When BeO (P63mc) is measured, the refractive index is 1.716 (powder, fired at 1300 C). At the G0W0+BSE level, beta-beryllium oxide shows a refractive index at 589 nm with excitons of 1.719. As measured, GaAs (F-43m) has a band gap of 1.43 eV (bulk). At the r2SCANh level, gallium arsenide (GaAs) shows a computed band gap of 1.4 eV. At the DFT-r2SCAN level, trigonal AlBiCsH (P3m1) shows a volume of 30 Å³/atom. According to DFT-PBEsol, LuSc2Ga2N5 (R-3m) (remark: doubtful) has a mean lattice thermal conductivity at 300 K of 5.209 W/(m K), a lattice thermal conductivity along the c axis at 300 K of 2.914 W/(m K) and a mean lattice thermal conductivity at 300 K with a single isotope of each element of 5.229 W/(m K). According to PBEsol+DMFT, orthorhombic Al3Ni2 (Immm) (biaxially strained by -2% in the (100) plane) has a computed band gap of 0.0 eV. According to MACE-MPA-0 (machine-learned potential), Ti4CoCu3 (P4mm) has a shear modulus (Hill average) of 57.75 GPa, a Young's modulus (Hill average) of 153.6 GPa, an elastic constant C11 of 259.7 GPa, an elastic constant C12 of 71.42 GPa, an elastic constant C13 of 123.3 GPa and an elastic constant C33 of 196.2 GPa. Experiment gives unstrained SnO2 (P42/mnm) a volume of 11.91 Å³/atom (diffraction). According to DFT-r2SCAN, rutile tin dioxide (-4.5% axial strain in the [110] direction) has a volume of 12 Å³/atom. According to DFT-PBEsol, Ag2CdVS2Te2 (Fmm2) (remark: without LO-TO splitting) has a highest zone-center phonon frequency of 411 cm-1.